DFT results

Within DFT-HSE06, TlIBr2 (R-3m, No. 166) is found to have a theoretical Eg^dir of 2.54 eV.
Li2In3 (P4/nmm, No. 129) was studied in DFT-r2SCAN, where its width of the energy window where the principal components of Re ε differ in sign equals 0.00 eV, its CIELAB chroma C*ab equals 2, its perceptual lightness L* equals 91, its CIE a* equals -2, its CIELAB yellow-blue coordinate b* equals -1 and its lowest of the three principal plasma energies equals 4.95 eV.
Within r²SCAN+rVV10, AgBiCdSe3 (C2/m, No. 12) is found to have an E_f of -0.44 eV/atom.
Within r²SCAN+D4, alpha-MoO3·H2O is found to have a density ρ of 3.49 g/cm^3 and an E_compound − E_competing phases of 22 meV per atom. Measurements on it find a density of 3.4 g/cm³ (triclinic).
V14OsSb (R-3m, No. 166) was studied in DFT-r2SCAN, where its maximum on-site magnetic moment equals 0.79 μ_B, its magnetic polarization J equals 0.00 T and its absolute spin polarisation at the Fermi level equals 0.0 %.
LuZnPO (R-3m, No. 166) was studied in r²SCAN with independent particles and r²SCAN's gap, where its high-frequency dielectric constant ε∞ in the independent-particle approximation equals 8.40 and its difference in optical absorption threshold between polarizations equals 0.12 eV.
Bi5O4S2Cl3 (I4mm, No. 107) was studied in r²SCAN+rVV10, where its magnetization M equals 0.00 μB/atom.
Within DFT-r2SCAN, LiThCuP2 (P3m1, No. 156) is found to have a density ρ of 6.38 g/cm^3 and a cohesive energy of the solid of 4.67 eV/atom.
ZnScGaO4 (R3m) was studied in DFT-HSE06, where its theoretical Eg^dir equals 4.21 eV, its density ρ equals 5.13 g/cm^3 and its E_compound − E_competing phases equals 33 meV per atom.
Within DFT-r2SCAN, Rb(AsF3)(BF4) (P213, No. 198) is found to have an average volume per atom of 16.3 Å³ per atom.
Within r²SCAN, with polar phonons by Feynman's polaron, Na2CdS2 (P-3m1) is found to have an effective mass of the large electron polaron of 0.288 mₑ.
Ga3IrTeS2 (Cm, No. 8) was studied in r²SCAN+rVV10, where its average volume per atom equals 19.9 Å³ per atom.
Within DFT-HSE06, NbNS (Pmmn, No. 59) is found to have a theoretical Eg^dir of 1.06 eV.
Within DFT-r2SCAN, TiNb2Re (Fm-3m, No. 225) is found to have a Fermi velocity (RMS average) of 5.61 10⁵ m/s.
Within optB86b-vdW, tetragonal double perovskite Cs2AgAuCl6 is found to have an average volume per atom of 28.9 Å³ per atom. In the lab, it shows a volume of 29.98 Å³/atom (diffraction).
rhombohedral CsPbF3 was studied in r²SCAN+rVV10, where its density ρ equals 6.14 g/cm^3, its E_compound − E_competing phases equals 8 meV per atom and its cohesive energy of the solid equals 4.05 eV/atom. In the lab, CsPbF3 (Pm-3m) shows a density of 6 g/cm³.
Within r²SCAN+rVV10, ZnNbVO6 (Cm, No. 8) (remark: without LO-TO splitting) is found to have a highest phonon wavenumber at q = 0 (without LO–TO splitting) of 932 cm^-1.
Within DD-RSH-CAM with spin-orbit coupling, Cs2LaYS4 (R-3m) is found to have a theoretical Eg^dir − Eg (DD-RSH-CAM) of 0.35 eV.
Within r²SCAN+rVV10, RbNaSb2S4 (P2/c, No. 13) is found to have an E_f of -0.81 eV/atom.
Within DFT-r2SCAN, SrTh2N2F4 (P-3m1, No. 164) is found to have a density ρ of 7.63 g/cm^3, an E_compound − E_competing phases of 5 meV per atom and a cohesive energy of the solid of 6.47 eV/atom.
Sr3Hg6Cd5Te2 (R-3m, No. 166) was studied in r²SCAN+rVV10, where its average volume per atom equals 27.2 Å³ per atom.
ZrRe2 (Fd-3m, No. 227) was studied in isotropic Eliashberg theory in r²SCAN, where its superconducting transition temperature from isotropic Eliashberg theory equals 17.5 K. In the lab, ZrRe2 (C14, P63/mmc) shows a superconducting temperature of 5.9 K.
Within DFT-r2SCAN, zircon-type TaBO4 is found to have a frequency of the highest optical mode at q = 0 neglecting LO–TO splitting of 1004 cm^-1, a frequency of the most intense Raman mode in the 120–400 cm⁻¹ range of 204 cm^-1, a dS/dΩ of the strongest Raman line within 120–400 cm⁻¹ of 24.5 10⁻⁹ per cm and steradian, a total Raman dS/dΩ (non-LO modes, 120–400 cm⁻¹) of 62.9 10⁻⁹ per cm and steradian and an integrated intensity of the strongest Raman peak between 120 and 400 cm⁻¹ relative to the whole spectrum of 4 %.
Within r²SCAN+rVV10, Ba3In9BiTe2 (I4/mmm, No. 139) is found to have an E_f of -0.69 eV/atom.